First-principles data

According to PET-OMat-S (machine-learned potential), AuTe₂Cl in Cmcm has an average volume per atom of 28 Å3/atom. When it is measured, the volume is 26.16 Å³/atom (diffraction). According to MACE-MPA-0 (machine-learned potential), GaAl$_2$Sb$_3$ in #44 (uniaxial [010] strain of -2%) has an average volume per atom of 30 Å3/atom. According to GFN1-xTB (tight binding), Si$_3$Ge$_2$Sn in #156 (under biaxial strain of +3.6% in the (0001) plane) has an average volume per atom of 25 Å3/atom. At the r2SCAN level, WMoO$_6$ in #38 (under biaxial strain of +2% in the (001) plane) shows an average volume per atom of 14 Å3/atom. According to LDA, Cs$_2$LiVS$_4$ in #70 (uniaxial [010] strain of +1.2%) has an average volume per atom of 28 Å3/atom. Experiment gives unstrained Cs2LiVS4 (Fddd) a volume of 29.98 Å³/atom (diffraction). According to PBE, WO3 in Pm-3m has an average volume per atom of 14 Å3/atom. In the lab, WO3 (P21/c) shows a volume of 13.24 Å³/atom (diffraction). At the PBE level, NaLaHf2O6 in Fm-3m shows an average volume per atom of 14 Å3/atom. According to rev-vdW-DF2, Ga$_2$SbBr in #187 has an average volume per atom of 30 Å3/atom. At the LDA level, Pt$_3$PdGe$_2$Si$_2$ in #6 (under biaxial strain of +1.5% in the (010) plane) shows an average volume per atom of 15 Å3/atom. According to MS2, Cr$_3$B$_4$ in #71 has an average volume per atom of 8 Å3/atom. As measured, it has a volume of 8.20 Å³/atom (diffraction). At the PBE level, Hf4Co7Ge6 in Im-3m (-1.5% biaxial strain in the (001) plane) shows an average volume per atom of 14 Å3/atom. According to MACE-MPA-0 (machine-learned potential), ScZnTlC$_2$ in #115 (at a pressure of 15 GPa) has an average volume per atom of 14 Å3/atom. At the PBE+D3(BJ) level, orthorhombic tridymite (SiO$_2$) in #20 (under biaxial strain of -1.2% in the (001) plane) shows an average volume per atom of 13 Å3/atom. As measured, unstrained SiO2 (C2221) has a volume of 15.08 Å³/atom (diffraction). According to r2SCAN, orthorhombic Cu$_2$GeSe$_3$ (under biaxial strain of +0.5% in the (001) plane) has an average volume per atom of 22 Å3/atom. Measurements on unstrained Cu2GeSe3 (Cc) find a volume of 21.48 Å³/atom (293 K, diffraction). At the PBE level, HfSiC$_2$ in #156 (ordered P3m1 structure with 25% unlike-atom pairs) shows an average volume per atom of 13 Å3/atom. At the rev-vdW-DF2 level, Sn₂Ge₂SeSTe₂ in No. 6 (ε_biax = +1.5% in the (001) plane) (remark: doubtful) shows an average volume per atom of 28 Å3/atom. According to PET-MAD-S 1.6 (machine-learned potential), IrNi$_3$GeSi$_3$ in #6 has an average volume per atom of 13 Å3/atom. At the rigid-ion Morse (force field) level, BaCaTi2O6 in P4/mmm (-2.4% biaxial strain in the (110) plane) shows an average volume per atom of 12 Å3/atom. At the PBE level, HfGeO4 in Cmmm (-0.75% uniaxial strain along [010]) shows an average volume per atom of 11 Å3/atom. When unstrained HfGeO4 (I41/a) is measured, the volume is 10.34 Å³/atom (diffraction). According to PET-OMAD-S (machine-learned potential), CuRh2N2Cl2 in R3m (+0.75% biaxial strain in the (11-20) plane) has an average volume per atom of 14 Å3/atom. According to vdW-DF-cx, ZnSO$_4$ in #216 (at a pressure of 4.5 GPa) has an average volume per atom of 19 Å3/atom. Measurements on ZnSO4 (Pnma) at ambient pressure find a volume of 11.55 Å³/atom (diffraction). At the PBEsol level, KSrHfBiO$_6$ in #129 shows an average volume per atom of 14 Å3/atom. At the PBEsol level, AlGaNAs in #6 shows an average volume per atom of 17 Å3/atom. According to LDA, CsCl-type RhAl (at a pressure of 10 GPa) has an average volume per atom of 12 Å3/atom. According to PBEsol, KNaFeF$_4$ in #107 has an average volume per atom of 15 Å3/atom. According to rigid-ion Morse (force field), BaSrTi2O6 in P4/mmm (-1.5% biaxial strain in the (110) plane) has an average volume per atom of 12 Å3/atom. At the PBEsol level, Li$_2$Sn$_2$C$_3$ in #160 (under biaxial strain of +0.8% in the (0001) plane) shows an average volume per atom of 14 Å3/atom. At the EAM (force field) level, Zr5CuPb3 in P63/mcm (+1% biaxial strain in the (10-10) plane) shows an average volume per atom of 26 Å3/atom. According to SevenNet-l3i5 (machine-learned potential), AlScTa$_2$O$_8$ in #3 (uniaxial [001] strain of +3%) has an average volume per atom of 11 Å3/atom. At the PBEsol level, double perovskite strontium copper tellurate (ε_biax = +2.4% in the (001) plane) shows an average volume per atom of 13 Å3/atom. In the lab, unstrained Sr2CuTeO6 (I4/m) shows a volume of 12.49 Å³/atom (diffraction). At the MACE-MPA-0+D3(BJ) (machine-learned potential) level, NaOH in #57 (under biaxial strain of +0.75% in the (010) plane) (remark: doubtful: it relaxed to a cell whose proportions differ from the given one's by over 8%) shows an average volume per atom of 10 Å3/atom. As measured, unstrained NaOH (P21/m) has a volume of 10.98 Å³/atom (diffraction). At the SevenNet-l3i5 (machine-learned potential) level, zinc-blende InP in F-43m shows an average volume per atom of 26 Å3/atom. In experiments on InP (F-43m), the volume is 25.27 Å³/atom (diffraction).